Rb$_{3}$ErV$_{2}$O$_{8}$ (P-3m1), (11-20) biaxial strain, ε = -1.2%
functional: HSE06 hybrid DFT
remark: not the ground state
maximum atom-resolved spin moment: 2.957 μ_B

BiCrCl6 (C2), spins up-up-down
functional: r2SCAN+rVV10
maximum atom-resolved spin moment: 2.687 μ_B
energy relative to the ferromagnetically initialized state: -1.419 meV per Cr atom

NiAg$_{2}$Mn$_{2}$O$_{6}$ (R3), at a pressure of 6 GPa
functional: r2SCAN meta-GGA
maximum atom-resolved spin moment: 2.821 μ_B

VF$_{4}$ (P2$_{1}$/c), ferromagnetic (001) sheets with alternating magnetization
functional: vdW-DF-cx
maximum atom-resolved spin moment: 0.894 μ_B
energy difference E − E$_{FM}$ (reference initialized as FM): -2.88 meV per V atom

Cu$_{2}$MnSiS$_{3}$Se (Cm), at a pressure of 7.5 GPa
functional: optPBE-vdW
maximum atom-resolved spin moment: 4.072 μ_B

CuMnO$_{2}$ (P-1), uniaxial [100] strain of -0.5%
functional: DFT (PBEsol)
maximum atom-resolved spin moment: 3.470 μ_B
strain energy: 0.199 meV per atom
tension-positive uniaxial stress: -0.946 GPa
experimental value: unstrained CuMnO2 (triclinic low-temperature crednerite (C-1 setting), P-1): ordered moment = 3.03 μB (for Mn, 4 K, neutron powder diffraction)

RbMgCrCl6 (P312), on the lattice of RbMgCrBr6
functional: HSE06 hybrid DFT
maximum atom-resolved spin moment: 2.995 μ_B

Ag$_{2}$CrGaO$_{4}$ (C2/m)
functional: r2SCAN0
maximum atom-resolved spin moment: 2.891 μ_B

Co$_{2}$NiSiO$_{4}$ (Fmm2)
functional: optB88-vdW
maximum atom-resolved spin moment: 2.254 μ_B

Mn$_{2}$InAl (P4/mmm)
functional: DFT (PBEsol)
remark: doubtful: the cells may differ in a second way, such as a distortion that only some of them made, so their differences needn't come from the stated change
maximum atom-resolved spin moment: 2.486 μ_B

NpCu$_{4}$Al$_{8}$ (I4/mmm), (001) biaxial strain, ε = +4.5%
functional: DFT (PBEsol)
remark: doubtful: the result may have an error that comes from the set-up or the analysis
maximum atom-resolved spin moment: 3.712 μ_B

NpSi$_{2}$ (C2/c), (001) biaxial strain, ε$_{∥}$ = +4.5%, ε$_{⊥}$ = 0
functional: DFT (PBEsol)
remark: doubtful: the result may have an error that comes from the set-up or the analysis
maximum atom-resolved spin moment: 3.530 μ_B